Calculations on Bi1 Cu1 H4 [#65] (at p = 2 GPa) with DFT (LDA) yield a near-Fermi-level density of states (DOS, window half-width ≈ 0.2 eV) of 0.237 states/eV per atom.
With DFT (PBEsol), we obtain for Cd1 Hg1 S2 [#156] (+1% axial strain in the [0001] direction) (remark: without LO-TO splitting) a highest Γ-point phonon frequency of 289 cm^-1.
With PET-OMat-S (machine-learned potential), we obtain for Ti1 W4 [#12] a formation energy from the elements of -0.07 eV atom⁻¹.
Experiment gives NiZn (Pm-3m) a volume of 12.30 Å³/atom (diffraction). Calculations on β-NiZn [#221] with DFT (PBE) yield a volume of 12.1 Å3/atom.
With DFT (PBEsol), we obtain for Co1 Cu1 [#25] ((001)-plane biaxial strain: -0.75%) a net spin moment of 0.78 μB per atom.
Calculations on O6 Pb2 Sn1 Zr1 [#99] ((110)-plane biaxial strain: -0.5%) with DFT (PBE) yield a computed band gap Eg of 2.31 eV.
Calculations on Sr4AgCuO8 [C2/m] (-3% biaxial strain in the (001) plane) with DFT (PBE) yield a ΔE vs. the undeformed cell of 17.15 meV/atom and a direction-averaged in-plane stress σip (positive for tension) of -6.808 GPa.
In experiments on AlN (P63mc) at ambient pressure, the volume is 10.43 Å³/atom (diffraction). With MACE-MPA-0+D3(BJ) (machine-learned potential), we obtain for wurtzite AlN [P63mc] (at 10 GPa) a volume of 9.9 Å3/atom.
Calculations on Fe1 Ga2 Pt4 Re1 [#166] with DFT (PBEsol) (remark: doubtful) yield a computed band gap Eg of 0.00 eV.
With PBE+U, we obtain for Ag1 Mn1 O4 Sc1 [#26] a formation energy from the elements of -2.20 eV atom⁻¹.
In the lab, unstrained YAl2 (Fd-3m) shows a density of 3.933 g/cm³ (X-ray density). With DFT (PBE), we obtain for cubic Laves phase YAl₂ ((001)-plane biaxial strain: +0.5%) a volumetric mass density of 3.857 g cm⁻³, a mean NN distance of 2.946 Å, a d_min(Al–first shell) of 2.788 Å, a maximum first-shell bond length around aluminum of 2.798 Å and an out-of-plane strain ε⊥ for the (001) orientation of -0.192 %.
Calculations on Ge2 Si1 [#119] ((001)-plane biaxial strain: +2%) with Tersoff (force field) yield a ΔE vs. the undeformed cell of 8.025 meV/atom and a direction-averaged in-plane stress σip (positive for tension) of 2.890 GPa.